First-principles data

| Crystal | Space group | System | Functional | Theoretical smallest valence-to-conduction band gap at the same k-point [eV] | experiment |
|---|---|---|---|---|---|
| trigonal lithium copper chloride (Li2CuCl3) | P-3m1, No. 164 | at 6 GPa | PBEsol0 | 5.773 | - |
| B1 sodium bromide | - | - | HSE06 | 5.438 | optical gap = 6.7 eV (lowest absorption peak) |
| orthorhombic magnesium cadmium tin oxide (MgCdSn2O6) | Pmn21, No. 31 | - | HSE06@PBE | 3.172 | - |
| NaCl-type lithium iodide | - | - | GW (G₀W₀@PBE) | 5.937 | band gap = 6.1 eV (rock salt, mostly low-temperature values) |